Computed values

ordered Na0.5Li0.5Cl(110) surface (#123), 5.4 Å film | HSE06 hybrid DFT | EA: 1.28 eV
ordered InP0.6Sb0.4(11-20) surface (#160), 6.5 Å film | DFT (PBEsol) | EA: 4.57 eV
WSSe (#164), two-dimensional crystal, 4 layers | vdW-DF-cx | EA: 3.75 eV
ZnSiPAs(010) surface (#9), 3.9 Å film | DFT (PBEsol) | EA: 4.36 eV
2H-tungsten disulphide, two-dimensional crystal, 2 layers | DFT-LDA | EA: 4.17 eV; vs measured: WS2 (R3m): electron affinity 3.62 eV (film, 1 layer, inverse photoemission with UPS)
SnSSe (#156), two-dimensional crystal, 3 layers | r2SCAN+D3(BJ) (remark: doubtful) | EA: 5.24 eV
AlGa2As3(010) surface (#36), 6.9 Å film | DFT (PBEsol) | EA: 3.91 eV
ordered AlAs0.5Sb0.5(11-20) surface (#156), 6.3 Å film | DFT (PBE) | EA: 4.49 eV
magnesium silicide(110) surface (#225), 9.0 Å film | WC | EA: 3.36 eV
beta-gallia(100) surface (#12), 17.9 Å film | PBE0@PBE | EA: 4.04 eV; vs measured: electron affinity 4 eV (single crystal, (100) face, photoemission spectroscopy)
MoSTe, sheet | HSE06 hybrid DFT (remark: doubtful) | EA: 3.12 eV
InAl2SbAs2(100) surface (#44), 8.4 Å film | r2SCAN meta-GGA | EA: 4.00 eV
SrCa2F6(100) surface (#139), 3.9 Å film | HSE06@PBE | EA: 1.06 eV
Si4Ge2As3P3, two-dimensional crystal | DFT (PBE) (remark: doubtful) | EA: 3.83 eV
Ga2CS(11-20) surface (#160), 3.5 Å film | DFT (PBE) | EA: 3.91 eV
xenotime yttrium orthophosphate(110) surface, 7.3 Å film | r2SCAN meta-GGA | EA: 2.31 eV